Within PBEsol, a (0 0 1) slab of diamond cubic elemental silicon (slab thickness 10.9 Å, H-passivated) is found to have a theoretical smallest direct gap of 1.080 eV. As measured, bulk Si (diamond, Fd-3m) has a smallest direct gap of 3.4 eV (approximate).
monoclinic CoP$_{2}$ (cobalt diphosphide) (P2$_{1}$/c, No. 14) was studied in r²SCAN0, where its theoretical smallest direct gap equals 1.712 eV. Experiment gives it a band gap of 0.34 eV (powder, temperature dependence of resistivity).
The (010) surface of AlBN2 (Pmc21) (5.0 Å film) was studied in HSE06@PBE, where its theoretical smallest direct gap equals 3.172 eV.
MgZn3O4 (Cm) was studied in PBEsol, where its theoretical smallest direct gap equals 1.233 eV. Measurements on Mg0.25Zn0.75O (alloy, wurtzite, P63mc) find a band gap of 3.8 eV (film, 300 K, optical absorption).
A (0 0 1) slab of tetragonal chalcocite (dicopper sulfide) (13.0 Å thick layer) was studied in PBEsol, where its theoretical smallest direct gap equals 1.022 eV. Experiment gives Cu2S (γ) a smallest direct gap of 1.7 eV (film, 300 K, transmission and reflection).
A (1 0 0) slab of orthorhombic Cd1 Hg1 S2 (Pca2$_{1}$, No. 29) (10.8 Å thick layer) was studied in HSE06@PBE, where its theoretical smallest direct gap equals 1.921 eV.
Within PBEsol, a (1 1 0) slab of cubic ZnTe (zinc telluride) (F$\bar{4}$3m, No. 216) (13.1 Å thick layer) is found to have a theoretical smallest direct gap of 1.480 eV. In the lab, bulk ZnTe (F-43m) shows a band gap of 2.3 eV (bulk).
A sheet of HfSSe (Cm) (2 layers) was studied in rev-vdW-DF2, where its theoretical smallest direct gap equals 0.638 eV.
orthorhombic Ge1 Si4 Sn1 (Imm2, No. 44) was studied in HSE06@PBE, where its theoretical smallest direct gap equals 0.923 eV.
A (11$\bar{2}$0) slab of wurtzite gallium monophosphide (3.8 Å thick layer) was studied in HSE06@PBE, where its theoretical smallest direct gap equals 2.752 eV. In experiments on GaP (P63mc), the band gap is 2.19 eV (nanostructure, film, 10 K, photoluminescence excitation).
A (1 1 0) slab of monoclinic ZrTiO$_{4}$ (zirconium titanate) (C2/m, No. 12) (11.0 Å thick layer) was studied in PBEsol, where its theoretical smallest direct gap equals 3.329 eV. In the lab, bulk ZrTiO4 (alloy, Pbcn) shows a band gap of 3.65 eV (diffuse reflectance at room temperature).
The (001) surface of alpha-cristobalite SiO2 (P41212) (6.9 Å film) was studied in HSE06@PBE, where its theoretical smallest direct gap equals 5.564 eV. When bulk SiO2 (P42/mnm) is measured, the optical gap is 8.75 eV (single crystal, 290 K, optical absorption threshold).
Within vdW-DF-cx, a (1 0 0) slab of tetragonal zirconium oxide (7.2 Å thick layer) is found to have a theoretical smallest direct gap of 3.583 eV. As measured, ZrO2 (tetragonal, P42/nmc) has a smallest direct gap of 5.87 eV (film, nanostructure, 5 nm layers in Al2O3 nanolaminate, Al2O3 absorption subtracted, optical transmission and reflection).
Within r2SCAN, the (11-20) surface of wurtzite MgTe (P63mc) (6.9 Å film) is found to have a theoretical smallest direct gap of 3.276 eV. Measurements on bulk MgTe (β, wurtzite, P63mc) find a band gap of 3.49 eV (direct).
A (0 1 0) slab of orthorhombic O4 Si1 Sn1 (Cmmm, No. 65) (9.7 Å thick layer) was studied in PBE, where its theoretical smallest direct gap equals 1.365 eV.
Within PBEsol, the (11-20) surface of Pb5S4Se (R-3m) (8.4 Å film) is found to have a theoretical smallest direct gap of 1.259 eV.